Within PBE, tetragonal lithium beryllium arsenide LiBeAs (space group #129) (+2.25% biaxial strain parallel to (110)) (remark: without LO-TO splitting) is found to have a highest optical phonon frequency at Γ of 547 cm⁻¹.
Within optB88-vdW, rhombohedral ordered TiPtGe0.5Si0.5 (space group #160) is found to have a hole eff. mass (directional harmonic avg.) of 0.719 m₀.
Within WC, tetragonal intermetallic CuTaCo2 (space group #123) (fixed TiTaCo2 cell) is found to have a net magnetic moment μ of 0.03 Bohr magnetons per atom.
AlMoRhCo (space group Pmmm) (at 7.5 GPa) was studied in r2SCAN, where its net magnetic moment μ equals 0.59 Bohr magnetons per atom.
tetragonal lead bismuth niobium oxide PbBi2Nb2O9 (space group #139) was studied in LDA (remark: doubtful: it includes the strain energy of another functional's geometry), where its enthalpy of formation equals -2.41 eV per atom.
Within PBE, BAlSb2 (space group R3m) (+0.5% biaxial strain in the (0001) plane) is found to have a unit cell dimension a of 4.068 angstrom, a unit cell dimension c of 20.37 angstrom, a mass density of 4.799 g/cc, a ⟨dNN⟩ of 2.410 angstrom, a shortest Al–X distance (X in the first shell) of 2.591 angstrom and a maximum distance from Al to its first-shell neighbors of 2.696 angstrom.
Within PBE, tetragonal Cu2AlN2I (space group #119) is found to have a calculated bandgap energy of 0.00 eV.
monoclinic Ga3PAs2 (space group #8) (uniaxially strained by -1% along [010]) was studied in GFN1-xTB (tight binding) (remark: without LO-TO splitting), where its highest optical phonon frequency at Γ equals 317 cm⁻¹.
Within SCAN, trigonal lithium zirconium fluoride Li2ZrF6 (space group #162) (+0.5% biaxial strain parallel to (0001)) is found to have a calculated minimum vertical band gap of 7.700 eV.
tetragonal barium zirconium tin oxide Ba6ZrSnO2 (space group #123) (uniaxially strained by +1% along [001]) was studied in PBEsol, where its calculated bandgap energy equals 0.00 eV.
When EuCuO2 (R-3m) is measured, the volume is 16.23 Å³/atom (diffraction). rhombohedral europium copper oxide EuCuO2 (space group #166) was studied in PBE, where its mean atomic volume equals 16.9 A^3/atom.
orthorhombic ordered Sn2.25Si0.75O4 (space group #21) (-3% biaxial strain parallel to (001)) was studied in r2SCAN, where its maximum distance from Si to its first-shell neighbors equals 1.882 angstrom and its strain along the (001) plane normal equals 1.260 %.